First-principles data

Q: What does r2SCAN0 give for BiS2SbTe (Cm, monoclinic) (remark: doubtful: it includes the strain energy of another functional's geometry)?
A: The E_mix (ref. Bi2S2Te and Sb2S2Te, both R3m) is -1.446 meV/atom.

Q: What does GFN1-xTB (tight binding) give for AlAsB5P5 (Pm, monoclinic) (ε_[010] = +1%, uniaxial)?
A: The calculated direct gap Eg,dir is 0.533 eV.

Task: estimate the MACE-MPA-0 (machine-learned potential) result for CdMgO2 (P63/mmc).
Answer: frequency of the lowest Γ-point optical mode (negative values denote imaginary frequencies) -51.80 cm⁻¹

Q: What does HISS give for Cd7S4Te3 (R3m, rhombohedral)?
A: The calculated direct gap Eg,dir is 0.927 eV.

Task: estimate the SG4 result for AsCd2Ge2P3 (C2, monoclinic) (ε_[100] = -2%, uniaxial).
Answer: cell volume per atom 22.5 Å3/atom

Q: What does rVV10 give for CGeSi3Sn5 (Cm, monoclinic) ((001) in-plane biaxial strain of -3%)?
A: The density of electronic states g(E) within roughly 0.2 eV on either side of the Fermi level is 0.067 states/eV per atom.

Q: What does rigid-ion Morse (force field) give for TiGeSi2O8 (Immm) (-0.8% biaxial strain in the (001) plane)?
A: The elastic strain energy is 2.522 meV/atom and the average in-plane stress (tensile positive) is -5.625 GPa.

Q: What does HSE06 hybrid DFT give for Ca3OSi (Imma, orthorhombic)?
A: The calculated band gap is 0.62 eV.
Experimentally, it has a band gap of 0.87 eV (powder, diffuse reflectance).